Calculated properties

According to TASK, S12WY6 [R-3, No. 148] (-2.4% biaxial strain in the (0001) plane, other dimensions held) has an electron effective mass m* of 0.87 m_0.
At the vdW-DF2 level, FeCo3Ni4 [Immm] (on the lattice of FePt3Ni4) shows a density of states within about 0.2 eV of the Fermi energy of 1.299 states/eV per atom, a spin polarisation near the Fermi level of -75.61 % and a largest local spin magnetic moment μ_spin of 2.881 Bohr magnetons.
According to GGA-PBEsol, Fe4NiPt5 [P4/mmm, No. 123] has a formation energy of -0.18 eV per atom.
According to PBEsol+DMFT, MoTa7 [I4/mmm, No. 139] has a calculated bandgap energy of 0.00 eV.
At the rigid-ion Morse (force field) level, CuAlO2 [R3m] (remark: without LO-TO splitting) shows a highest Γ-point phonon frequency of 856 1/cm. Measurements on CuAlO2 (delafossite, R-3m) find a highest zone-centre phonon of 767 cm⁻¹ (powder, Raman spectroscopy).
According to SevenNet-0 (machine-learned potential), AlSnTi4 [P-6m2, No. 187] has an atomic volume of 17.6 A^3/atom.
According to HSE06, Y4AsN2Se [P2/m] has a formation energy of -1.74 eV per atom.
According to PET-OMat-S (machine-learned potential), NbTa [Pmm2, No. 25] has a G_Hill of 19.20 GPa, an isotropic Young's modulus in the Voigt–Reuss–Hill (VRH) scheme of 55.58 GPa, a highest Gamma-point phonon wavenumber of the calculated cell of 194.7 1/cm, an energy per atom referenced to the Fd-3m atomic arrangement of -1.721 meV atom⁻¹, a Hill-averaged Poisson ratio of 0.447 and a longitudinal sound speed in the polycrystalline material of 4.028 km/s.
At the WC level, AlFe2GaRh2Ti2 [P-4m2, No. 115] shows a formation energy of -0.73 eV per atom.
According to SevenNet-l3i5 (machine-learned potential), Cu2PtTa [Pmmn, No. 59] has a formation energy of -0.31 eV per atom.
At the evGW0@r2SCAN level, Al2AsP [R3m, No. 160] (-1.6% biaxial strain in the (10-10) plane) shows a calculated bandgap energy of 2.06 eV.
At the r2SCAN+rVV10 level, C4H15B11Br6Ge [P-1, No. 2] (remark: doubtful) shows a harmonic average of the effective mass of holes over crystal directions of 2.276 m_0.
According to LDA, AlAs5Ga4 [I-4, No. 82] (+1.5% biaxial strain in the (001) plane, other dimensions held) has an electron effective mass m* of 0.04 m_0.
According to HSE06, B2Sc [Cmcm, No. 63] has a density of states within about 0.2 eV of the Fermi energy of 0.393 states/eV per atom.
At the r2SCAN+rVV10 level, Co3CuTaTi [R3m, No. 160] (remark: doubtful: the cells may be in different spin or electronic states, so their differences needn't come from the stated change) shows a density of states within about 0.2 eV of the Fermi energy of 1.119 states/eV per atom.
At the M06-2X level, CdI2-type S2Si [P-3m1, No. 164] (at 4 GPa) shows a calculated bandgap energy of 4.39 eV.
At the r²SCAN level, C4HfTi3 [Cmmm, No. 65] (-1% biaxial strain in the (001) plane) shows a density of states within about 0.2 eV of the Fermi energy of 0.129 states/eV per atom, an E_strain of 4.036 meV atom⁻¹ and a direction-averaged in-plane stress σip (positive for tension) of -5.899 GPa.
At the r²SCAN level, HfN6VZr4 [C2/m, No. 12] shows a mean bond length between the V site and its 4 nearest neighbours of 1.990 Å.
According to PET-MAD-S 1.6 (machine-learned potential), Ag3AsSe4 [P-43m] has a compression modulus of 48 GPa.
At the r2SCAN+D3(BJ) level, Se6V2Zr [P-31m, No. 162] shows an atomic volume of 21.8 A^3/atom.
According to r²SCAN, stannite Cu2HgSiTe4 (+1% uniaxial strain along [100]) has an E_strain of 0.356 meV atom⁻¹ and a tension-positive uniaxial stress of 0.429 GPa.
According to MACE-MPA-0 (machine-learned potential), As3KMg4 [R-3m, No. 166] has a compression modulus of 33 GPa.
At the HSE06+D3 level, C6H4Br2S [P21/c] (at 1.5 GPa) shows a unit-cell edge length a of 9.466 Å, a b-axis length of 6.996 Å, a c-axis lattice parameter of 11.10 Å, a ρ of 2.583 g cm⁻³, a nearest-neighbor distance averaged over all atoms of 1.292 Å and a shortest C–X distance (X in the first shell) of 1.078 Å. In the lab, C6H4Br2S (P21/c) shows a = 9.684, b = 7.238, c = 11.484 Å (single crystal, 173 K, single-crystal X-ray diffraction, on the paper's own axes).
According to GGA-PBEsol, Rh [R-3m, No. 166] (at 3 GPa) has an atomic volume of 13.4 A^3/atom. Experiment gives Rh (Fm-3m) at ambient pressure a volume of 13.75 Å³/atom (diffraction).